Calculated properties

Cd<sub>3</sub>Hg<sub>3</sub>Se<sub>2</sub>Te<sub>4</sub> (P3m1, no. 156) by GGA-PBEsol => volume 32.3 Å³ per atom
Zn<sub>5</sub>S<sub>4</sub>Se (R3m, no. 160) by GGA-PBE => volume 21.3 Å³ per atom
cubic cesium manganese trifluoride by CHGNet 0.3.0 (machine-learned potential) => volume 16.8 Å³ per atom
δ′-niobium mononitride (P6<sub>3</sub>/mmc, no. 194), P = 20 GPa by r²SCAN => volume 10.3 Å³ per atom; vs expt.: NbN (P63/mmc) at ambient pressure: volume 10.55 Å³/atom (diffraction)